| crystal | symmetry | system | functional | remark | result | expt. |
|---|---|---|---|---|---|---|
| monoclinic Ti₅Al₂ | No. 12 | at 6 GPa | HISS | - | calculated band gap Eg 0.00 eV | - |
| rhombohedral ordered Sn₀.₆Si₀.₄ | No. 160 | - | r2SCAN meta-GGA | - | Γ-point frequency of the computational cell's topmost phonon branch 439.1 cm^-1 | - |
| IrBiTe | Pca21 | - | DFT (PBEsol) | - | Debye characteristic temperature from elastic data 275.1 K | - |
| rhombohedral ordered Hg₀.₂₅Mg₀.₇₅Te₀.₂₅Se₀.₇₅ | No. 160 | - | PBEsol+D3(BJ) | doubtful: it includes the strain energy of another functional's geometry | HgMg₃Se₄–HgMg₃Te₄ mixing energy (P4̄3m endmembers as reference) 13.26 meV/atom | - |
| monoclinic Y₃LuGa₃B | No. 8 | - | DFT (PBEsol) | doubtful: the cell and its end members may not have kept one structure | Y₃LuB₄–Y₃LuGa₄ mixing energy (Cm endmembers as reference) 130.8 meV/atom | - |
| tetragonal Ta₂Hf₂Ru | No. 139 | - | r2SCAN meta-GGA | without LO-TO splitting | highest optical phonon frequency at Γ 189 cm^-1 | - |
| cubic magnesium dioxide | - | -1% biaxial strain in the (001) plane | M11 | - | calculated minimum direct energy gap 12.38 eV | MgO2 (Pa-3): optical gap = 4.41 eV (nanostructure, UV-Vis absorption) |
| HfPt4Se9Te | P3m1 | - | GFN1-xTB (tight binding) | doubtful: it relaxed to a cell whose proportions differ from the given one's by over 8% | lowest zone-centre optic mode frequency (negative when imaginary) -120.2 cm^-1 | - |
| hexagonal Au₃Ag₂In | No. 187 | - | DFT (PBEsol) | - | V/N 17.7 Å^3/atom | - |
| rhombohedral Sr₂SI₂ | No. 166 | - | B1WC | - | calculated minimum direct energy gap 4.472 eV | - |
| Sc4RuIr3 | I4/mmm | - | PBEsol+DMFT | - | maximum long-time d-shell magnetic moment in the paramagnetic phase 0.056 Bohr magnetons; largest instantaneous d-shell magnetic moment 1.417 Bohr magnetons; quasi-particle mass in units of the bare band mass 1.020 | - |
| orthorhombic GaO (gallium(II) oxide) | No. 71 | - | r2SCAN meta-GGA | - | ΔEf -1.72 eV atom⁻¹ | - |
| rhombohedral BaSr₂In₄O₉ | No. 155 | - | SevenNet-l3i5 (machine-learned potential) | - | ΔEf -1.98 eV atom⁻¹ | - |
| monoclinic Sc₄SnO₈ | No. 12 | - | r2SCAN meta-GGA | without LO-TO splitting | highest optical phonon frequency at Γ 757 cm^-1 | - |
| trigonal InGeCrF₆ | No. 143 | on the lattice of InSnCrF6 | LDA+U+SOC | - | magnetic moment 0.33 μB per atom | - |
| trigonal ZrMo₂AlN₄ | No. 156 | - | AM05 | - | calculated band gap Eg 0.00 eV | - |
| cubic Na₂LiMoF₆ | No. 225 | - | DFT (PBEsol) | doubtful | harmonic average of the effective mass of holes over crystal directions 5.482 m0 | - |
| tetragonal PbSe₂ (lead diselenide) | No. 140 | +1.5% biaxial strain in the (001) plane, other dimensions held | DFT (PBEsol) | - | E_strain 4.652 meV/atom; average in-plane stress (σxx + σyy)/2 (tensile > 0) 1.833 GPa | - |
| Y2C | P-3m1 | - | DFT (PBEsol) | - | ΔEf -0.31 eV atom⁻¹ | - |
| tetragonal Cs₂N₃I | No. 127 | - | PET-MAD-S 1.6 (machine-learned potential) | - | V/N 30.4 Å^3/atom | - |
| Ti4AlN2S | P-6m2 | on the lattice of Ti4AlC2S | r2SCAN meta-GGA | - | electronic DOS in a window of about ±0.2 eV centered on the Fermi energy 0.527 states/eV per atom | - |
| trigonal TiPdTe₄ | No. 164 | - | DFT (PBEsol) | - | lowest zone-centre optic mode frequency (negative when imaginary) 30.11 cm^-1; basal-plane ρe-ph at 300 K 39.53 μΩ·cm; c-axis ρe-ph at 300 K 92.56 μΩ·cm; e-ph coupling constant 0.294; electronic mean free path at T = 300 K 7.720 nm | - |
| rhombohedral BaWF₆ | No. 166 | - | r2SCAN meta-GGA | doubtful: a missing or small moment may come from starting with too little spin, or none | V/N 14.9 Å^3/atom | - |
| inverse Heusler Co₂NiGa | - | - | HSE06 hybrid DFT | - | magnetic moment 1.07 μB per atom | - |